According to LC-ωPBE-D3(BJ)/SMD//B3LYP-D4 with no outer waters, the displacement of 3 H$_2$O from aqueous [Mg(H$_2$O)$_6$]²⁺ by C$_6$H$_5$O$_7$³⁻ to form [Mg(C$_6$H$_5$O$_7$)(H$_2$O)$_3$]⁻ (ligand, in any protonation state: citrate) (remark: the same calculation in ωB97M-V/SMD missed its lab check; the method's mean absolute error on like measurements is 8.8 log units) has a log10 K$_{assoc}$ at T = 25 °C of 18.9.

At the r2SCAN meta-GGA level, Al$_{0.75}$Sc$_{0.25}$N with 2.08% cation-site Lu doping in the layered-hexagonal (h-BN-type) phase, layers held planar (stress-free, one quasi-random Al35Sc12LuN48 cell) (remark: not checked against measurements) shows a lattice parameter a of 3.412 Å and a cell length c of 4.269 Å.

According to r2SCAN meta-GGA, m-ZrO$_2$ (space group P21/c) with substitutional Al at 3.12% and Ga at 3.12% of cation sites plus charge-compensating vacancies at 1.56% of O sites (stress-free, one quasi-random Zr30AlGaO63 cell) (remark: not checked against measurements) has a min(a$_{pc}$, b$_{pc}$, c$_{pc}$) of 5.152 Å, a b$_{pc}$ (a$_{pc}$ ≤ b$_{pc}$ ≤ c$_{pc}$) of 5.179 Å and a length of the longest pseudocubic cell edge of 5.341 Å.

At the rev-vdW-DF2 level, OH adsorbed on Mo(110) (1.12 nm² cell) shows an electron work function at a surface coverage of 8.0 nm⁻² of 3.37 eV, a Δq$_{Bader}$ per adsorbate (mean, negative for electron gain) at 8.0 nm⁻² of -0.62 e, an electron work function at a surface coverage of 10.7 nm⁻² of 3.94 eV, a Δq$_{Bader}$ per adsorbate (mean, negative for electron gain) at 10.7 nm⁻² of -0.59 e, an electron work function at a surface coverage of 14.3 nm⁻² of 3.70 eV and a Δq$_{Bader}$ per adsorbate (mean, negative for electron gain) at 14.3 nm⁻² of -0.58 e.

At the LAK on r2SCAN geometries level, a Ga atom (neighbours O at 1.81, 1.82, 1.84 and 1.89 Å; nearest metal Zn at 2.79 Å; 4.6 Å from the defect) at an O vacancy (charge +1; the missing O was bonded to 1 In, 1 Ga and 1 Zn; nearest metals Ga at 1.7 Å, In at 2.1 Å, Zn at 2.4 Å, In at 3.5 Å and In at 3.5 Å) in a-In–Ga–Zn–O with cation ratio In:Ga:Zn = 1:1:4 (remark: not checked against measurements; a learned potential made the glass; it may ionize in a larger cell; the isotropic part lacks core polarization; this form is never the stable one in HSE06) shows a Fermi contact term of the ⁶⁹Ga nucleus of 84.0 MHz, a ⁶⁹Ga principal hyperfine coupling (smallest in magnitude) of 78.0 MHz, a ⁶⁹Ga HFC tensor principal value of intermediate magnitude of 79.0 MHz and a largest-magnitude principal value of the ⁶⁹Ga hyperfine tensor of 95.0 MHz.

According to PBEsol on r2SCAN+rVV10 geometries, Sc in place of Al paired with O in place of N at the 180° domain wall on (10-10) in wurtzite AlN (the zigzag inversion boundary IDB*, charge +1, defect at (0.333, 0.667, 0) and (0.667, 0.333, 0) of the non-polar parent's cell, one defect per 93 Å² of wall, wall moving held flat) (remark: not checked against measurements) has a ΔE‡ for motion of the undefected domain wall, same area of wall of 2.868 eV.

When Ti5Si4 (P41212) is measured, the formation enthalpy is -707 kJ/mol (direct reaction calorimetry). According to r2SCAN+rVV10//rev-vdW-DF2, Ti$_5$Si$_4$ (space group P4$_1$2$_1$2, tetragonal) has a ΔE$_f$ of -0.8 eV atom⁻¹.

According to a mean-field microkinetic model on r2SCAN+rVV10//rev-vdW-DF2 (worse than guessing on published processes), thermal ALD of Rh on Rh(111) from Rh(acac)(CO)2, then NH3, then H2 (doses: 10 Pa for 2 s then 100 Pa for 10 s then 100 Pa for 10 s, with 5 s purges, acac: acetylacetonate) (remark: this model missed its lab check; the model has no sink for the precursor's carbon, so any that stays limits growth; saturation is unsure, as dense layers rebuild the surface; the slab's lower magnetic state isn't used; self-limited growth) has a net growth per cycle (GPC) of Rh at 200 °C of 3.0 atoms/nm² and a net growth per cycle (GPC) of Rh at 300 °C of 4.8 atoms/nm².

According to PBE0-D3(BJ) on r2SCAN+rVV10 geometries, the reaction Si-O + H2O → Si-OH + H-O of one molecule with one Si-O bond in amorphous-phase SiO$_2$ (at one 1.63 Å bond picked as typical, with the attacked Si bonded to 4 O, and the leaving O to 2 Si at an angle of 142° to the bond) (remark: the same calculation in r2SCAN+rVV10 missed its lab check on reaction energies; a learned potential made the glass) has an energy change on reaction, starting from the free gas and the gas-free glass (negative when favoured) of 0.41 eV.

At the ωB97M-V//PBE0-D3(BJ) level, the gas-phase reaction AlH2(SMe) → AlH2 + SMe (remark: not checked against measurements) shows a bond dissociation enthalpy at 298 K of 385.5 kJ/mol, a Gibbs free energy change of the reaction at 298 K and 1 bar of 341 kJ/mol, a Gibbs free energy change of the reaction at 500 K and 1 bar of 310 kJ/mol and a Gibbs free energy change of the reaction at 700 K and 1 bar of 279 kJ/mol.

According to HSE06 on r2SCAN geometries, an O atom (bonded to 1 In and 3 Zn; 2.53 Å from the defect) at interstitial H (charge +1; as a hydroxyl; nearest metals Zn at 2.4 Å, Zn at 2.5 Å, Zn at 2.5 Å, In at 2.7 Å and Ga at 2.9 Å) in InGaZnO$_4$ with an amorphous structure (remark: such values missed their lab check; a learned potential made the glass) has a ¹⁷O quadrupole coupling constant (C_Q) of 3.02 MHz.

At the scalar-relativistic r2SCAN level, an isolated neutral Be–B atom pair (lowest electronic state found, the interaction energy over the bare nuclei's repulsion) (remark: not checked against measurements) shows a screening function φ(0.6 Å) of 0.0976, a screening function φ(0.7 Å) of 0.0770, a screening function φ(0.8 Å) of 0.0615, a screening function φ(0.9 Å) of 0.0480, a screening function φ(1 Å) of 0.0359 and a screening function φ(1.1 Å) of 0.0241.

At the r2SCAN meta-GGA level, an O atom (bonded to 2 In and 2 Zn; 3.91 Å from the defect) at an O vacancy holding one H (charge +1; as H on metal; the missing O was bonded to 1 In and 3 Zn; nearest metals Zn at 2.0 Å, Zn at 2.0 Å, In at 2.4 Å, Zn at 2.4 Å and Zn at 3.2 Å) in a-In-Zn-O (cation ratio In:Zn = 1:3) (remark: such values missed their lab check; a learned potential made the glass) shows a ¹⁷O quadrupole coupling constant (C_Q) of 3.63 MHz and a quadrupole asymmetry parameter η of 0.46.

At the RPBE-D3//r2SCAN+rVV10 level, F$_2$ on chlorinated m-HfO$_2$(-111) with 2.3 on-top and 6.9 bridge-bonded Cl per nm² (coverage 0.76 per nm², reacted: split into 2 × F (on Hf), 1 F-F bond opened) (remark: not checked against measurements; other products may be lower) shows a reaction energy for chemisorption from the gas, with reaction at the surface (negative = exothermic) of -4.59 eV.

According to PBEsol on r2SCAN geometries, amorphous Ru$_{50}$Ti$_{50}$ with one added Mo atom (relaxed from the largest voids, mean over sites) (remark: not checked against measurements; a learned potential made the glass; the glass settled further at some sites) has a heat of solution relative to bulk Mo of 0.40 eV.

At the r2SCAN+rVV10 level, SOCl$_2$ on the 0.25 ML hcp-O (2×2) precovered Ru(0001) surface (coverage 0.99 per nm², intact) (remark: not checked against measurements; at best metastable, as a reacted form is lower in r2SCAN+rVV10) shows an E$_{slab}$+ads − E$_{slab}$ − E$_{ads}$,free of -0.94 eV.

According to binary-encounter-Bethe (BEB) theory on Hartree-Fock orbitals with an ωB97M-V threshold, gaseous SiMe2(NHMe) (name: dimethyl(methylamido)silicon) (remark: not checked against measurements) has a total ionisation cross section σ$_{ion}$ for 50 eV electrons of 13.9 Å², a total ionisation cross section σ$_{ion}$ for 70 eV electrons of 14.6 Å², a total ionisation cross section σ$_{ion}$ for 100 eV electrons of 14.0 Å², a total ionisation cross section σ$_{ion}$ for 200 eV electrons of 10.9 Å², a total ionisation cross section σ$_{ion}$ for 500 eV electrons of 6.31 Å² and a total ionisation cross section σ$_{ion}$ for 1000 eV electrons of 3.80 Å².

At the r2SCAN+rVV10 level, polar orthorhombic (Pca21) HfO$_2$ with Si on 6.25% of the cation sites ((111) film at +2% biaxial strain, one quasi-random Hf30Si2O64 cell, single domain, axis 1 the long one and 3 along the polarization as counted from fluorite) (remark: not checked against measurements; the polar phase is strongly distorted) shows a C11 of 227 GPa, a C22 of 350 GPa, a C33 of 354 GPa, a C23 of 114 GPa, a C13 of 47 GPa and a C12 of 89 GPa.

At the HSE06 + Boltzmann transport with a constant relaxation time level, Y$_3$Ge$_4$ (space group Cmcm, orthorhombic) (r2SCAN structure, axes a < b < c) (remark: the same calculation in r2SCAN missed its lab check on Hall coefficients for a constant mean free path) shows an ordinary low-field Hall coefficient R$_H$ for B ∥ a at 295 K (negative for electrons) of 6.95 ×10⁻¹⁰ m³/C, an ordinary R$_H$ (B ∥ b, B → 0, 295 K) of 11.8 ×10⁻¹⁰ m³/C, a low-field ordinary R$_H$ (295 K, H ∥ c) of 10.1 ×10⁻¹⁰ m³/C and an ordinary Hall coefficient R$_0$ in the weak-field limit at 295 K, averaged over directions (negative for electron-like carriers) of 9.61 ×10⁻¹⁰ m³/C.

At the HSE06 on r2SCAN geometries level, a Zn atom (bonded to 4 O; 3.40 Å from the defect) at an O vacancy (charge +2; the missing O was bonded to 1 Ga and 2 Zn; nearest metals Zn at 2.4 Å, Ga at 2.5 Å, Zn at 2.7 Å, Zn at 3.0 Å and Zn at 3.4 Å) in amorphous In-Ga-Zn oxide (In:Ga:Zn = 5:1:3) (remark: such values missed their lab check; a learned potential made the glass; includes a lasting rearrangement of the glass) shows a ⁶⁷Zn quadrupole coupling constant (C_Q) of -17.1 MHz.

At the ωB97X-D3(BJ) level, gaseous Hnacnac⁺ (doublet, cation of: N,N'-dimethyl-2,4-pentanediimine (enamine)) shows a shortest bond distance r(C–H) of 1.092 Å, a r$_{max}$(C–H) of 1.104 Å, a shortest carbon–carbon bond length of 1.441 Å, a longest bond distance R(C–C) of 1.507 Å, a shortest bond distance r(C–N) of 1.303 Å and a r$_{max}$(C–N) of 1.458 Å.

According to r2SCAN meta-GGA, a Zn atom (neighbours O at 1.97, 1.98, 2.07 and 2.07 Å; nearest metal Zn at 3.04 Å; 2.32 Å from the defect) at an O vacancy (charge +1; the missing O was bonded to 1 In, 1 Ga and 2 Zn; nearest metals Ga at 1.6 Å, Zn at 1.9 Å, Zn at 2.3 Å, In at 2.7 Å and Ga at 3.5 Å) in a-In–Ga–Zn–O with cation ratio In:Ga:Zn = 1:3:2 (remark: a learned potential made the glass; this form is never the stable one in HSE06) has a N$_s$↑ − N$_s$↓ in the atom's PAW sphere of -0.001 electrons, a p contribution to the atom's net spin in its projector augmented-wave (PAW) sphere of -0.001 electrons and an atomic d spin population ρ$_d$ within the PAW radius of 0.003 electrons.

At the rev-vdW-DF2 level, CH$_2$CH* -> CH$_2$C* + H* on IrSi(011) with Si termination, in the b < a < c setting shows a C–H distance in the transition state, breaking bond of 1.55 Å, a ν$_{imag}$ of the transition state (magnitude, slab frozen) of 778 cm^-1, a q$_{ads}$(TS), net Bader charge of -0.86 e and a ΔE$_{ZPE}$‡ for the forward reaction of -0.15 eV.

According to PBE0-D3(BJ)//ωB97X-D3(BJ), the reaction Au(C$_2$H$_4$)(g) → Au(g) + C$_2$H$_4$(g) (remark: not checked against measurements) has a bond dissociation energy at 0 K of 0.56 eV.